Within r2SCAN+rVV10, CsH in P-6m2 is found to have a V/N of 30 Å3/atom. In experiments on CsH (Fm-3m), the volume is 32.40 Å³/atom (diffraction).
Within r2SCAN+rVV10, Li5Cu2Si2 in P-3m1, no. 164 is found to have a width of the transparency window above the lowest plasmon of 0.00 eV, a bandwidth of hyperbolic dispersion of 0.36 eV, a CIELAB chroma of 36, a lightness index L* of 78, an a* (redness/greenness) of -1 and a CIELAB b* of 36.
Within DFT (r2SCAN), SrHg2BeS4 in I-42m, no. 121 is found to have a net magnetization of 0.0 μ_B/atom.
CdNiO2 in Fd-3m, no. 227 was studied in r2SCAN+U, where its V/N equals 11 Å3/atom.
Na6MgCl8 in Fm-3m, no. 225 was studied in DFT (r2SCAN), where its V/N equals 23 Å3/atom.
Cs9Au2 in R-3, no. 148 was studied in DFT (r2SCAN), where its formation energy from the elements equals -0.1 eV/atom.
Within DFT (r2SCAN), Ca3Cd2In in P4/mmm is found to have a formation energy from the elements of -0.4 eV/atom.
Within r2SCAN+rVV10, Ba2TlSn4Bi in R-3m, no. 166 is found to have a formation energy from the elements of -0.5 eV/atom.
Within DFT (r2SCAN), CsLi4Cl5 in Pmc2_1, no. 26 is found to have an ε(0) of 6.
ZrTi3As2 in I4mm, no. 107 was studied in DFT (r2SCAN), where its V/N equals 17 Å3/atom.
AgScS2 in P-3m1, no. 164 was studied in r2SCAN+rVV10, where its ε(0) equals 23.
Within hybrid DFT (HSE06), Tl2HgBr4 in P4/mmm, no. 123 is found to have a calculated energy gap of 2.5 eV.
Within DFT (r2SCAN), VMoN2 in P6_3/mmc, no. 194 is found to have a net magnetization of 0.0 μ_B/atom.
AgBiSnS3 in Pmn2_1, no. 31 was studied in DFT (r2SCAN), where its calculated smallest direct gap equals 0.99 eV.
AgPO3 in P21/c was studied in DFT (r2SCAN), where its formation energy from the elements equals -1.7 eV/atom.
SbTeI in C2/m, no. 12 was studied in rev-vdW-DF2, where its formation energy from the elements equals -0.2 eV/atom. In experiments on it, the formation enthalpy is -55.9 kJ/mol (at 298 K, by electromotive force measurements).
Within a learned potential, on a structure that the potential relaxed and DFT didn't, Cs2AgAuBr4 in Cm, no. 8 is found to have a V_MLIP (MLIP-relaxed geometry, not DFT-relaxed) of 37.27 Å3/atom, a MLFF formation energy E_form of the MLFF-optimised structure without DFT re-optimisation of -1.132 eV/atom and a machine-learned force field energy above the hull of competing phases (MLFF-optimised geometry, not optimised by DFT) of 66 meV per atom.
Within r2SCAN+U, Ni3TeO6 in R3, no. 146 is found to have a formation energy from the elements of -1.3 eV/atom. In the lab, Ni3TeO6 (R3) shows a formation enthalpy of -1265 kJ/mol, or -1.311 eV/atom (powder, 298 K, transpiration vapour pressure).
Within Boltzmann equation in PET-OMat, on a structure that the potential relaxed and DFT didn't, Rb2Ba2CeO5 in C2, no. 5 (temperature: 300) is found to have a proportion of lattice thermal conductivity due to interband phonon tunnelling at 300 K (Boltzmann transport, machine-learned interatomic potential) of 25 %, a fractional four-phonon scattering rate Γ4/Γ_tot of heat-carrying phonons at 300 K from the Boltzmann transport equation (BTE) using an ML interatomic potential of 12 % and a mean free path above which phonons carry half of the heat at 300 K (Boltzmann transport, machine-learned potential) of 10.2 nm.
SnNCl in Pmmn, no. 59 was studied in DFT (r2SCAN), where its electron density-of-states effective mass equals 0.28 m0, its electron effective mass in the lightest direction equals 0.23 m0, its maximum directional electron effective mass equals 0.40 m0, its energy of the next band above the CBM at the same k-point, relative to the CBM equals 1.26 eV, its DOS effective mass md* for holes equals 5.15 m0 and its minimum eigenvalue of the hole effective-mass tensor equals 0.70 m0.
BeGeN2 in Pmc2_1, no. 26 was studied in DFT (r2SCAN), where its formation energy from the elements equals -0.8 eV/atom.
HfTe3 in C2/m, no. 12 was studied in DFT (r2SCAN), where its minimum plasma energy ħω_p over all directions equals 1.06 eV, its maximum plasma frequency over all directions equals 5.84 eV, its RMS Fermi velocity vF,rms equals 7.15 10⁵ m/s, its resistivity–mean free path product equals 30.1 10⁻¹⁶ Ω m², its resistivity–mean free path product along the most favorable axis equals 14.2 10⁻¹⁶ Ω m² and its resistivity scaling figure of merit ρ0 × λ (worst axis) equals 211.8 10⁻¹⁶ Ω m².
Within r2SCAN+rVV10, LuCdCCl in P-3m1 is found to have a calculated energy gap of 1.6 eV.
LiIr2O6 in R3, no. 146 was studied in DFT (r2SCAN), where its energy above the convex hull of competing phases equals 77 meV per atom and its density of states at the Fermi level equals 0.50 per eV per atom.